Calculated properties

Compound, Space group, Case, Theory, Remark, Result, experimental value
rock-salt NbC, Fm-3m, -, WC, -, DOS near EF (about ±0.4 eV) 0.358 states/eV per atom, -
Ti3HfCN3, P4/mmm, "neutral Hf-on-Ti antisite (next to 6 N), 32-atom cell", DFT-PBE, -, average nearest-neighbor outward relaxation at the defect site 0.024 Å; largest displacement of a host atom 0.030 Å, -
TiNi2Al3, P-3m1, "(10-10) surface, 9.7 Å film", r²SCAN+rVV10, -, work function 4.20 eV, -
AgAl, P3m1, "substitutional Zn impurity at the Al site (ZnAl) (site 3 of 4), 25% Zn", DFT-r2SCAN, -, DOS near EF (about ±0.4 eV) 0.297 states/eV per atom, -
Mn3Fe3Co2, P-4m2, "substitutional Cr impurity at the Mn site (CrMn) (next to 4 Fe and 4 Mn), 1 in 12", SevenNet-l3i5 (machine-learned potential), -, substitutional energy -0.19 eV, -
Ba2MgReO6, Fm-3m, "neutral Ba vacancy, 30-atom cell", rSCAN, doubtful, DOS near EF (about ±0.4 eV) 0.180 states/eV per atom; spin polarization near the Fermi level 47.00 %, -
ordered SnS1.75Se0.25, R3m, "substitutional As impurity at the S site (AsS) (site 2 of 3), 14.3% As", DFT-PBE, doubtful, net spin magnetic moment per cell 0.000 μ_B; largest local magnetic moment (spin contribution) 0.000 μ_B, -
ordered Ga0.5Al0.5P0.75As0.25(010) surface, Cm, 7.9 Å film, DFT-r2SCAN, -, surface energy σ 0.91 J/m^2, -
SnBiSbTe4, R3m, "sheet, 1 layer", DFT (LDA), -, ionisation energy 5.25 eV, -
SrLaBi(100) surface, I4/mmm, 7.3 Å film, DFT-PBE, -, DOS near EF (about ±0.2 eV) 1.170 states/eV per atom, -
Heusler Ru2FeSn, -, -, DFT-r2SCAN, -, DOS near EF (about ±0.2 eV) 0.493 states/eV per atom; average Fermi velocity 4.478 10⁵ m/s; spin polarization near the Fermi level 18.91 %; largest local magnetic moment (spin contribution) 3.294 μ_B, "ordered moment 3.16 μB (for Fe, 15 K, neutron powder diffraction)"
Li5SbO5, C2/m, -, PW91, -, theoretical largest Eg near the Fermi energy 2.875 eV; theoretical HOMO-LUMO gap 2.875 eV, -
La3AgGeS7, P6_3, "neutral La vacancy (VLa), 24-atom cell, from the pure elements", rSCAN, doubtful: it includes the strain energy of another functional's geometry, defect formation energy 9.15 eV, -
ordered Sc0.8In0.2N(100) surface, C2/m, 18.4 Å film, DFT-PBE, doubtful: it includes the strain energy of another functional's geometry, surface energy σ 3.28 J/m^2, -
HfZr3Nb2N6, P-6m2, -, MACE-MPA-0 (machine-learned potential), -, modulus of rigidity (Hill average) 160.8 GPa; VRH Young's modulus 408.2 GPa; single-crystal elastic constant C11 521.7 GPa; single-crystal elastic constant C12 167.1 GPa; single-crystal elastic constant C13 184.6 GPa; single-crystal elastic constant C33 544.3 GPa, -
scandium niobate (ScNbO4), Pmc2_1, "neutral O vacancy (VO) (site 2 of 4), 24-atom cell", DFT-PBE, -, largest displacement of a host atom 0.147 Å, -
silicon (Si), -, "Al at a substitutional site (AlSi), 1 in 32", SCAN, doubtful: it includes the strain energy of another functional's geometry, substitutional energy 0.93 eV, -
tungsten disulfide (WS2), P6_3/mmc, "2D form, 3 layers", PBE+D3(BJ), -, hole effective mass (harmonic mean over directions) 0.690 mₑ, -
ordered Mg0.2Cd0.8Se(11-20) surface, R3m, 8.7 Å film, DFT-PBE, -, ionisation energy 5.82 eV, -
In2AlP2Sb, P3m1, "Se substituting for P (next to 1 Al and 3 In), 1 in 8", PBE+D4, -, DOS near EF (about ±0.4 eV) 0.185 states/eV per atom, -
TaW2Mo2C5, P3m1, "substitutional Nb impurity at the W site (NbW) (site 1 of 2), 1 in 8", DFT-PBEsol, -, unit-cell parameter a 2.922 Å; c 14.16 Å; average of the 6 shortest interatomic distances from the doping site 2.224 Å; atomic volume change ΔΩ/Ω0 0.441 %, -
CsHF2, I4/mcm, -, DFT-PBE, doubtful: it includes the strain energy of another functional's geometry, formation enthalpy -2.24 eV per atom, "formation enthalpy -923.8 kJ/mol (single crystal, 298 K)"
SnSi6C7, R3m, -, GFN1-xTB (tight binding), -, single-crystal elastic constant C13 83.74 GPa; single-crystal elastic constant C33 426.4 GPa; single-crystal elastic constant C44 99.83 GPa, -
gallium antimonide (GaSb), -, "(110) surface, 12.8 Å film", DFT (LDA), -, surface energy σ 0.66 J/m^2, -